Simulation summary

We ran SevenNet-0 (machine-learned potential) on Pt2NiCu in P-6m2, hexagonal and found that its formation energy is -0.07 eV per atom.
We ran PBE on Ca2NiWO6 in Fm-3m, cubic and found that its magnetic moment is 0.20 μB per atom.
When ZrTaCN in P3m1, trigonal is calculated with PBE, the lattice constant a is 3.142 Å, the lattice constant c is 5.473 Å, the density is 10.58 g/cm³, the mean distance to the nearest neighbour is 2.243 Å, the shortest distance from Zr to its first shell of neighbours is 2.288 Å and the longest distance from Zr to its first shell of neighbours is 2.330 Å.
We ran SevenNet-0 (machine-learned potential) on Nb2ZrO6 in Immm, orthorhombic (remark: without LO-TO splitting) and found that its highest zone-center phonon is 521 cm⁻¹.
When V2O in C222, orthorhombic is calculated with PET-MAD-S 1.6 (machine-learned potential), the volume is 11.0 Å³ per atom.
We ran PBE+D3(BJ) on ordered Hf0.75Zr0.25Se1.25Te0.75 in Pm, monoclinic (ε_biax = -3% in the (001) plane) and found that its volume is 24.9 Å³ per atom.
When GaAs (ε_biax = -1% in the (001) plane) is calculated with LDA, the volume is 22.0 Å³ per atom. In experiments on unstrained GaAs (F-43m), the volume is 22.59 Å³/atom (diffraction).
When RhAg4 in I4/m, tetragonal is calculated with SevenNet-0 (machine-learned potential), the volume is 17.2 Å³ per atom.
We ran PET-OMat-S (machine-learned potential) on ordered ZrSe0.5Te1.5 in P-6m2, hexagonal (P3m1 configuration, 15% heteroatomic pairs) (remark: doubtful: it includes the strain energy of another functional's geometry) and found that its energy relative to the P3m1 order with 20% unlike pairs is 8.155 meV/atom.
When ZrGeO4 in P-4m2, tetragonal is calculated with PBEsol (remark: doubtful), the hole mass (harmonic mean over directions) is 1.557 m_e.
When CdZn5S3Se3 in Cm, monoclinic (ε_biax = -0.5% in the (001) plane) is calculated with PBE, the calculated smallest direct gap is 1.459 eV.
When Sr3TiRuO7 in I4mm, tetragonal (ε_biax = -4.5% in the (110) plane) is calculated with PBEsol, the strain normal to the (110) plane is 3.670 %.
We ran PBEsol on FeMn2CGe in P4/mmm (on the lattice of FeMn2CSn) and found that its density of states within about 0.2 eV of the Fermi level is 0.913 states/eV per atom, its spin polarisation near the Fermi level is -5.11 % and its largest spin moment on one atom is 1.421 μB.
When NaPbI3 in Pm-3m, cubic is calculated with LDA, the volume is 45.7 Å³ per atom.
We ran PET-MAD-S 1.6 (machine-learned potential) on PtSb2 in Pa-3, cubic (at the lattice parameters of PtBi2) and found that its lowest optical phonon at the zone centre (negative if imaginary) is 70.48 cm⁻¹.
When ordered Mg3Sb1.5As0.5 in R-3m, rhombohedral is calculated with r²SCAN, the formation energy is -0.43 eV per atom.
When Co2SiO4 in Fd-3m (+1% uniaxial strain along [001]) is calculated with rigid-ion Morse (force field), the energy relative to the unstrained cell is 0.587 meV/atom and the uniaxial stress, positive in tension is 1.919 GPa.
We ran MACE-MPA-0 (machine-learned potential) on a sheet of BiIn2SbTe6 (-2% uniaxial strain along a shortest lattice vector) and found that its energy relative to the unstrained cell is 2.114 meV/atom and its uniaxial stress, positive in tension is -1.056 N/m.
When CaIn in Pm-3m, cubic is calculated with PET-OMat-S (machine-learned potential), the volume is 28.9 Å³ per atom.
When TiCoNi2Al2 in Amm2, orthorhombic is calculated with EAM (force field) (remark: doubtful: it relaxed to a cell whose proportions differ from the given one's by over 8%; without LO-TO splitting), the highest zone-center phonon is 328 cm⁻¹.
When a 2D sheet of GeSb2S2Te2 (biaxial in-plane strain ε = -1.6%) is calculated with rVV10, the energy relative to the unstrained cell is 3.976 meV/atom and the mean in-plane stress, positive in tension is -1.964 N/m.
When Mg10ZnPb in P-62m, hexagonal (ε_biax = +0.75% in the (0001) plane) is calculated with PBEsol, the density of states within about 0.4 eV of the Fermi level is 0.386 states/eV per atom, the energy relative to the unstrained cell is 0.376 meV/atom and the mean in-plane stress, positive in tension is 0.469 GPa.
We ran PBEsol on TaGe in I41md, tetragonal and found that its density of states within about 0.2 eV of the Fermi level is 0.857 states/eV per atom and its mean Fermi velocity is 2.372 10⁵ m/s.
We ran PW91 on fluorite-type CoSi2 (+2.4% (001) biaxial strain, out-of-plane dimension fixed) and found that its density of states within about 0.2 eV of the Fermi level is 0.376 states/eV per atom, its mean Fermi velocity is 6.987 10⁵ m/s and its energy relative to the unstrained cell is 16.00 meV/atom.
We ran LDA on SnSSe in C2/m, monoclinic (remark: doubtful: it includes the strain energy of another functional's geometry) and found that its formation energy is -0.42 eV per atom.
When SnGeBi2Te5 in P1, triclinic (P1 configuration, 56% heteroatomic pairs) is calculated with PET-OMAD-S (machine-learned potential), the volume is 32.3 Å³ per atom.
When Cd2HfSnO6 in R3, rhombohedral is calculated with WC, the calculated smallest direct gap is 1.749 eV.
When GaAlN2 in P3m1 (-1.5% uniaxial strain along [1-100], other dimensions held) is calculated with LAK, the energy relative to the unstrained cell is 3.403 meV/atom and the uniaxial stress, positive in tension is -5.851 GPa.
We ran LDA on In3AlGa2N6 in P31m, trigonal (remark: doubtful) and found that its calculated band gap is 0.69 eV.
When a 2D sheet of ordered W0.5Mo0.5Se2 is calculated with WC, the calculated smallest direct gap is 1.555 eV.
When La3Re2O10 in C2/m, monoclinic (ε_biax = -2.25% in the (001) plane) is calculated with LAK, the largest spin moment on one atom is 0.349 μB.
When ordered W0.5Mo0.5O3 in Cmmm, orthorhombic is calculated with PBE, the formation energy is -1.99 eV per atom.